First-principles data

MACE-MPA-0 (machine-learned potential) run on Al2Cr [I41/amd] finished: mean atomic volume = 14.5 Å^3/atom
r2SCAN run on ordered MgTe0.25S0.75 [Cm] finished: mean atomic volume = 25.0 Å^3/atom
PET-OMat-S (machine-learned potential) run on Zn2PdCo [P4/mmm] finished: mean atomic volume = 13.1 Å^3/atom
HSE06 run on Ti2PdSi2 [P4/mbm] finished: mean atomic volume = 14.6 Å^3/atom
SevenNet-l3i5+D3(BJ) (machine-learned potential) run on MgBaAsF [P4/nmm] finished: mean atomic volume = 22.9 Å^3/atom
PBEsol run on CuIrS2 [P21/m] finished: mean atomic volume = 17.9 Å^3/atom
r2SCAN run on Au3Ba6Sb2As [Immm] finished: mean atomic volume = 34.0 Å^3/atom
MACE-MPA-0 (machine-learned potential) run on Zn8Au3CdCa4 [Cm] finished: mean atomic volume = 20.4 Å^3/atom
r2SCAN+rVV10 run on Sn2SeSTe2 [Pm] finished: mean atomic volume = 28.9 Å^3/atom
r2SCAN run on Fe7Mn [Cmmm] (remark: doubtful) finished: mean atomic volume = 12.2 Å^3/atom
PBEsol run on Na2KSb [Fm-3m] finished: mean atomic volume = 28.4 Å^3/atom
PBEsol run on Cu4Ag4Al [Cm] finished: mean atomic volume = 14.1 Å^3/atom
PBEsol run on Ca5YAg3 [Amm2] finished: mean atomic volume = 28.6 Å^3/atom
PBEsol run on delta-WC finished: mean atomic volume = 10.3 Å^3/atom [experiment: volume 10.38 Å³/atom (diffraction)]
HSE06 run on Pt2Ag2Ta [Cm] finished: mean atomic volume = 16.2 Å^3/atom
r2SCAN run on ZnTe [Pmmn] finished: mean atomic volume = 30.9 Å^3/atom [experiment: ZnTe (F-43m): volume 28.08 Å³/atom (diffraction)]
PBEsol run on Hg8Cd2Se3S5Te2 [C2] finished: mean atomic volume = 28.0 Å^3/atom
MACE-MPA-0 (machine-learned potential) run on CoWGe [P-62m] finished: mean atomic volume = 13.3 Å^3/atom
optB88-vdW run on Bi4PdRh [P4/mmm] finished: mean atomic volume = 27.5 Å^3/atom
MACE-MPA-0 (machine-learned potential) run on CdPrCsSe3 [Cmcm] finished: mean atomic volume = 34.6 Å^3/atom [experiment: volume 32.43 Å³/atom (153 K, diffraction)]
r2SCAN+rVV10 run on SnPd6Mg5 [P2/m] finished: mean atomic volume = 15.9 Å^3/atom
PBEsol run on PdNi2Zn3 [P4/mmm] finished: mean atomic volume = 12.2 Å^3/atom
r2SCAN run on Mg3SiGe [Pmc21] finished: mean atomic volume = 19.4 Å^3/atom
HSE06 run on MoCoSi [Pnma] finished: mean atomic volume = 12.2 Å^3/atom